First-principles data

Task: estimate the HSE06 result for KAu₃TiSe₄ (space group P4̄3m).
Answer: computed band gap 0.90 eV

Task: estimate the HSE06 result for CoRh₅Ir₂ (space group I4/mmm).
Answer: computed band gap 0.00 eV

Task: estimate the r2SCAN result for B20 manganese monosilicide (space group P2₁3).
Answer: computed band gap 0.00 eV
In the lab, it shows a band gap of 0 eV (a metal, no gap).

Task: estimate the HSE06 result for SrMgGe (space group P6̄2m).
Answer: computed band gap 0.00 eV

Task: estimate the HSE06 result for Li₃YPu₂Te₆ (space group C2/m).
Answer: computed band gap 1.57 eV

Q: What does HSE06 give for HfFeIrAl (space group F-43m)?
A: The computed band gap is 1.51 eV.

Task: estimate the HSE06 result for Ba(ClO3)2·H2O (space group C2/c).
Answer: computed band gap 7.10 eV

Task: estimate the HSE06 result for Ba₄Y₂Fe₂O₁₁ (space group Pmc2₁).
Answer: computed band gap 1.84 eV

Task: estimate the HSE06 result for RbTl(BF₄)₂ (space group R3̄m).
Answer: computed band gap 7.08 eV

Q: What does HSE06 give for Ba₆Bi₄O (space group P4/mnc)?
A: The computed band gap is 0.27 eV.

Task: estimate the r2SCAN+rVV10 result for TlAuCl₂F₂ (space group C2/c).
Answer: computed band gap 1.58 eV

Q: What does HSE06 give for Tl2Pd2US4 (space group C2/m)?
A: The computed band gap is 0.00 eV.

Task: estimate the HSE06 result for wolframite-type gallium niobate.
Answer: computed band gap 4.67 eV

Task: estimate the HSE06 result for Cs₆O₂BrCl (space group R3).
Answer: computed band gap 1.85 eV

Q: What does r2SCAN give for Zr₂Pd₉Ag (space group P4/mmm)?
A: The computed band gap is 0.00 eV.

Task: estimate the r2SCAN result for CuFeIO6 (space group Pc).
Answer: computed band gap 0.70 eV

Q: What does GW (G0W0@r2SCAN) give for WMoSe₄ (space group P6̄m2)?
A: The computed band gap is 1.37 eV.
When Mo0.5W0.5Se2 (monolayer, P63/mmc) is measured, the optical gap is 1.57 eV (monolayer, 300 K, photoluminescence).

Q: What does HSE06 give for V₄MoSe₉S (space group R3m)?
A: The computed band gap is 0.00 eV.

Q: What does HSE06 give for VMoS4 (space group P-6m2)?
A: The computed band gap is 0.23 eV.

Task: estimate the HSE06 result for PdPuOTe₂ (space group P4/nmm).
Answer: computed band gap 0.00 eV

Q: What does HSE06 give for FeRh₂IrO₈ (space group Cmmm)?
A: The computed band gap is 0.00 eV.

Task: estimate the HSE06 result for Sr6Ag3Fe5O10Se4 (space group C222).
Answer: computed band gap 1.08 eV

Task: estimate the HSE06 result for NaLiScF₅ (space group C2/c).
Answer: computed band gap 9.13 eV

Q: What does r2SCAN+rVV10 give for SrAg₂BiSb (space group P4/nmm)?
A: The computed band gap is 0.00 eV.